Computed values

Calculations on the (100) surface of MgZn (space group Pmmn) (7.8 Å film) with GGA-PBE (remark: doubtful) yield a mean density of states in a window of roughly ±0.2 eV centred on E_F of 0.408 states/eV per atom. With SevenNet-0 (machine-learned potential), we obtain for Li₂ClF (space group P4/mmm, no. 123) a V/N of 13.2 Å³/atom. Calculations on ordered In₀.₅Ga₀.₅P (110) (space group Pmn2₁, no. 31) (slab thickness = 7.1 Å) with PBE+D3(BJ) (remark: doubtful: it includes the strain energy of another functional's geometry) yield a surface energy γ of 1.11 J m⁻². With WC, we obtain for niobium phosphide (110) (space group I4₁md, no. 109) (slab thickness = 7.0 Å) a calculated band-gap energy of 0.00 eV. Experiment gives bulk NbP (I41md) a band gap of 0 eV (a metal, no gap). Calculations on Al incorporated on the Ga sublattice (site 3 of 4) in ordered GaP₀.₂₅As₀.₇₅ (space group P3m1, no. 156) (site fraction 1/16) with GGA-PBE (remark: doubtful) yield a substitution energy E_sub of -0.31 eV. With LDA, we obtain for Sc₂Ni₂Sn (space group P4/mbm, no. 127) an enthalpy of formation of -0.66 eV atom⁻¹. Calculations on Au₂Ag₅PdIn₂ (space group Pm, no. 6) with SevenNet-l3i5 (machine-learned potential) yield a V/N of 18.9 Å³/atom. Calculations on a neutral native Bi interstitial in NaBi (space group P4/mmm, no. 123) (bismuth-rich, 32 atoms/cell) with MACE-MPA-0 (machine-learned potential) yield an E_f of 1.69 eV. With GGA-PBEsol, we obtain for B₂NAs (010) (space group C2/m, no. 12) (slab thickness = 5.3 Å) an E_vac − E_CBM of 5.08 eV. Calculations on platinum(II) sulfide (space group P4₂/mmc, no. 131) with PET-OMat-S (machine-learned potential) yield a C44 of 31.94 GPa, a Voigt-Reuss-Hill Poisson ratio ν_VRH of 0.363, a speed of sound (longitudinal, polycrystalline) of 3.990 km s⁻¹, a speed of sound (shear waves, polycrystal) of 1.852 km s⁻¹ and an elastic Debye temperature θ_D of 232.6 K. With LDA, we obtain for BiSbSe₂Te (space group P2/m, no. 10) a calculated band-gap energy of 0.16 eV. Experiment gives BiSbSe2Te (tetradymite solid solution, R-3m) a band gap of 0.3 eV (77 K, scanning tunneling spectroscopy). With PBE+D3, we obtain for ordered AlP₀.₅Sb₀.₅ (112̄0) (space group R3m, no. 160) (slab thickness = 12.4 Å) an IP of 4.83 eV. With GGA-PBEsol, we obtain for neutral interstitial H in Sn₂Si₄C₅Ge (space group P3m1, no. 156) (36-atom supercell, elemental reference states) an E_f of 0.30 eV. With HSE, we obtain for Rb₂NaScF₆ (space group Fm3̄m, no. 225) a calculated band-gap energy of 9.35 eV. With GGA-PBE, we obtain for the (11-20) surface of Lu2PBi (space group R-3m) (8.0 Å film) (remark: doubtful: it includes the strain energy of another functional's geometry) a surface energy γ of 1.05 J m⁻². Calculations on LaScH₄ (space group R3̄m, no. 166) with PET-OMat-S (machine-learned potential) yield a C44 of 35.18 GPa. With SevenNet-0+D3(BJ) (machine-learned potential), we obtain for Bi incorporated on the Ge sublattice (next to 3 Si and 1 Sn) in SnSi₂CGe₂ (space group P3m1, no. 156) (site fraction 1/8) a substitution energy E_sub of 1.05 eV. Calculations on a (100) surface slab of manganese aluminum germanide (thickness ~8 Å, Cr replacing the outermost Mn atoms) with r²SCAN yield a mean density of states in a window of roughly ±0.2 eV centred on E_F of 0.510 states/eV per atom, a spin polarization near the Fermi level of 7.18 % and a maximum site-projected spin moment of 3.149 μB. Calculations on a neutral Ti vacancy defect in TiSiC₂ (space group R3m, no. 160) (28-atom supercell, elemental reference states) with r²SCAN (remark: doubtful: it includes the strain energy of another functional's geometry) yield an E_f of 7.82 eV. Calculations on BaRh₂AsP (100) (space group I4mm, no. 107) (slab thickness = 4.0 Å) with GGA-PBEsol yield a mean density of states in a window of roughly ±0.2 eV centred on E_F of 1.044 states/eV per atom. With r²SCAN, we obtain for Cl incorporated on the O sublattice (site 4 of 5) in lanthanum disilicate (space group P2₁/m, no. 11) (site fraction 1/28) (remark: doubtful) a substitution energy E_sub of 5.71 eV. With GGA-PBE, we obtain for CoTi (110) (space group Pm3̄m, no. 221) (slab thickness = 4.2 Å) (remark: doubtful) an E_vac − E_F of 3.90 eV. With RPBE, we obtain for a neutral O vacancy (5-fold site) in KLiMnO2 (space group C2/m) (30-atom cell) a maximum site-projected spin moment of 4.474 μB. Calculations on C incorporated on the N sublattice (site 5 of 6) in ScAl₅N₆ (space group Cm, no. 8) (site fraction 1/18) with GGA-PBEsol yield a cell spin magnetic moment of 0.999 μB and a maximum site-projected spin moment of 0.254 μB.